CaO2 in C2/c by HSE06 hybrid DFT -> atomic volume 12.7 Å³ per atom
IrBaSi in P2$_1$3 by r2SCAN meta-GGA -> atomic volume 24.4 Å³ per atom
Hg2I2ClF in Cm by HSE06+D3 -> atomic volume 30.6 Å³ per atom
Cd$_3$Pd in I4/mmm by r2SCAN meta-GGA -> atomic volume 18.6 Å³ per atom
Nb$_4$Ac$_3$YO$_{16}$ in P$\bar{4}$ by r2SCAN+rVV10 -> atomic volume 14.3 Å³ per atom
RbSCN in Pbcm by r2SCAN+rVV10 -> atomic volume 22.5 Å³ per atom
CsNa2Sb in Pmmn by r2SCAN+rVV10 -> atomic volume 38.0 Å³ per atom
RhSn in Pnma by r2SCAN meta-GGA -> atomic volume 18.7 Å³ per atom [experiment: RhSn (P213): volume 16.90 Å³/atom (diffraction)]
CuSe in P-6m2 by r2SCAN meta-GGA -> atomic volume 19.9 Å³ per atom [experiment: CuSe (P63/mmc): volume 19.31 Å³/atom (diffraction)]
Ir$_7$Rh$_2$C in P$\bar{3}$m1 by r2SCAN meta-GGA -> atomic volume 13.3 Å³ per atom
Zr$_4$Li$_6$S$_{11}$ in C2/m by r2SCAN meta-GGA -> atomic volume 19.1 Å³ per atom
TeO$_2$ in Pnma by r2SCAN meta-GGA -> atomic volume 14.9 Å³ per atom [experiment: TeO2 (P41212): volume 14.70 Å³/atom (diffraction)]
Al$_9$Ir$_2$Ba in P6/mmm by r2SCAN meta-GGA -> atomic volume 19.4 Å³ per atom
URb$_4$O$_5$ in I4 by r2SCAN meta-GGA -> atomic volume 20.9 Å³ per atom
Zr$_4$O$_2$N$_3$F$_3$ in P1 by r2SCAN+D4 -> atomic volume 12.3 Å³ per atom
PdMgLa in P$\bar{6}$2m by DFT (PBEsol) -> atomic volume 23.1 Å³ per atom
PdMg$_2$BaH$_8$ in P$\bar{3}$m1 by r2SCAN+rVV10 -> atomic volume 10.9 Å³ per atom
LaGeSi in P-6m2 by r2SCAN meta-GGA -> atomic volume 23.0 Å³ per atom
SnGeO$_3$ in R$\bar{3}$ by rev-vdW-DF2 -> atomic volume 15.2 Å³ per atom
Na$_3$Sm$_2$B$_3$O$_9$ in Amm2 by r2SCAN meta-GGA -> atomic volume 11.6 Å³ per atom
Ni$_3$ScLuB$_6$ in Amm2 by r2SCAN meta-GGA -> atomic volume 9.8 Å³ per atom
Hg$_2$Sb$_3$Br in C2/c by r2SCAN+rVV10 -> atomic volume 31.3 Å³ per atom
AuSb4 in R-3m by r2SCAN meta-GGA -> atomic volume 27.5 Å³ per atom
In$_3$Sc$_2$ in P4/m by DFT-LDA -> atomic volume 21.1 Å³ per atom
Ni$_2$AcAs$_2$ in I4/mmm by r2SCAN meta-GGA -> atomic volume 18.7 Å³ per atom
AlAuSr in I4$_1$md by r2SCAN meta-GGA -> atomic volume 26.2 Å³ per atom
hexagonal LiZnSb in P63mc by r2SCAN meta-GGA -> atomic volume 20.3 Å³ per atom
Pb$_2$BaAs$_2$ in R$\bar{3}$m by r2SCAN+rVV10 -> atomic volume 31.6 Å³ per atom
SrS$_5$O$_{16}$ in P1 by r2SCAN+rVV10 -> atomic volume 14.3 Å³ per atom
Zn3PI3 in R3m by DFT (PBE) -> atomic volume 31.4 Å³ per atom
CaCu2S2 in P-3m1 by r2SCAN meta-GGA -> atomic volume 17.1 Å³ per atom
Tc$_2$NbSb in Fm$\bar{3}$m by r2SCAN meta-GGA -> atomic volume 16.2 Å³ per atom